Calculated properties

Crystal  Symmetry  System  Method  Remark  Result  experiment
auricupride (AuCu3)  -  -  DFT (PBE)  -  lattice parameter a 3.795 Å; density 11.77 g/cc; mean nearest-neighbour distance 2.684 Å  a = 3.76 Å (Cu3Au type (L1_2))
hexagonal Al3C6Zr4  P63/mmc, #194  -  DFT (PBEsol)  -  volume 12.1 Å^3/atom  -
Cr3Se4  -  2D sheet  DFT (PBEsol)  -  total magnetic moment per atom 1.43 μB per atom  -
CoCu  C2/m  -  DFT (PBE)  -  lattice parameter a 9.079 Å; unit-cell edge length b 2.519 Å; unit-cell parameter c 4.423 Å; density 8.873 g/cc; mean nearest-neighbour distance 2.443 Å; interaxial angle β in the conventional cell 115.0 °  -
rhombohedral CoFe3Ni  R3m, #160  pressurized to 1.5 GPa  MEAM (force field)  -  volume 11.4 Å^3/atom  -
orthorhombic N4NbTi2Zr  Cmmm, #65  -  DFT (PBEsol)  -  N(E) within ~0.2 eV of EF 0.414 states/eV per atom  -
rock-salt PSc  Fm-3m, #225  -  DFT (LDA)  -  volume 17.6 Å^3/atom  volume = 18.74 Å³/atom (diffraction)
hexagonal LuO4P  P6222, #180  -  PET-OMat-S (machine-learned potential)  -  volume 13.7 Å^3/atom  LuO4P (I41/amd): volume = 11.44 Å³/atom (298 K, diffraction)
C  -  2D sheet, +1% in-plane biaxial strain  DFT (LDA)  -  WF 4.71 eV  -
tetragonal Mn2Si2Sm  I4/mmm, #139  -3% biaxial strain parallel to (001), zero out-of-plane strain  DFT (r2SCAN)  -  total magnetic moment per atom 1.94 μB per atom  -
triclinic CoKO8Si3  P-1, #2  -  DFT (r2SCAN)  -  calculated Eg sampled on the k-grid (possibly larger than the full-zone gap, set to 0 when less than 0.1 eV) 0.76 eV  -
tetragonal GdNaO6Ti2  I-42m, #121  -  SevenNet-0 (machine-learned potential)  without LO-TO splitting  highest-frequency Γ mode without LO–TO splitting 783 1/cm  -
CuCoPtNi  Pmmm  -  PET-OMat-S (machine-learned potential)  without LO-TO splitting  highest-frequency Γ mode without LO–TO splitting 235 1/cm  -
tetragonal CoPdSi2  P4mm, #99  -  DFT (PBE)  doubtful  N(E) within ~0.2 eV of EF 0.466 states/eV per atom  -
BiCdSbTe4  -  2D sheet, at the lattice parameters of MnBiSbTe4  DFT (PBEsol)  -  mean nearest-neighbour distance 2.974 Å; vertical height h between the lowest and highest atoms 10.94 Å; ⟨d⟩ from the Cd site to its 6 NNs 2.963 Å  -
cubic KNbO3  Pm-3m, #221  biaxial ε∥ = +2.25%, (001) plane  DFT (PBEsol)  -  lowest zone-center optical phonon frequency (negative if imaginary) -300.2 1/cm; one-third of the trace of the high-frequency dielectric tensor 6.697; zero-frequency electronic refractive index (directional average) 2.588; birefringence Δn (ne − no) -0.033  unstrained KNbO3 (Amm2): refractive index = 2.33 (at 633 nm), size of the birefringence = 0.1478 (single crystal); unstrained KNbO3 (Pm-3m): electronic permittivity = 4.69
trigonal In4SSeTe2  P3m1, #156  +1.5% biaxial strain parallel to (0001), zero out-of-plane strain  HSE06@PBE  -  calculated Eg^dir 0.425 eV  -
cubic Cd3Zn  Pm-3m, #221  -  PBE+SOC  -  N(E) within ~0.2 eV of EF 0.341 states/eV per atom  -
tetragonal IrMoO6  P4/mmm, #123  pressurized to 10 GPa  DFT (PBE)  -  (V − V0)/V0 -4.300 %  -
Heusler Ag2LiSn  Fm-3m, #225  -  rVV10  -  N(E) within ~0.2 eV of EF 0.243 states/eV per atom; Fermi velocity averaged over the Fermi surface 11.38 10⁵ m/s  -
BN  P-6m2  -  r²SCAN+rVV10  -  calculated band gap 4.86 eV  optical gap = 6.04 eV (deep-UV cryogenic micro-photoluminescence of the exciton)
trigonal Cd2MgSe6Zn3  P31m, #157  -  DFT (r2SCAN)  -  volume 25.3 Å^3/atom  -
orthorhombic GaO6Y3  Cmc21, #36  uniaxial [001] strain of +1%, laterally clamped  DFT (PBEsol)  -  average electron effective mass 0.45 m_e  -
rhombohedral Hg7S4Se3  R3m, #160  -  DFT (r2SCAN)  -  volume 27.6 Å^3/atom  -
rhombohedral GeS4Sb2  R3m, #160  -  DFT (r2SCAN)  doubtful: it includes the strain energy of another functional's geometry  ΔEf -0.20 eV/atom  -
wurtzite CdTe  P63mc  -1% biaxial strain in the (0001) plane  SevenNet-0 (machine-learned potential)  -  strain energy 1.287 meV per atom; mean biaxial stress (tension positive) -0.565 GPa  -
monoclinic AsLaO3  P21/m, #11  -  RPBE  -  calculated band gap 2.74 eV  -
monoclinic Al5As2In3P2Sb4  Cm, #8  -  PET-OMAD-S (machine-learned potential)  -  volume 26.9 Å^3/atom  -
MgScB4  Pmmm  -  DFT (PBE)  -  N(E) within ~0.2 eV of EF 0.198 states/eV per atom  -
cubic Pd  Fm-3m, #225  -  SevenNet-l3i5 (machine-learned potential)  -  bulk modulus K 166 GPa  bulk modulus = 189 GPa (fcc, 293 K, adiabatic)
rhombohedral BaFNSr  R3m, #160  -  PBE+SOC  -  ΔEf -2.04 eV/atom  -
tetragonal CrCuTe2  P-4m2, #115  ε_[100] = -1%, uniaxial  SevenNet-0 (machine-learned potential)  -  volume 27.9 Å^3/atom  -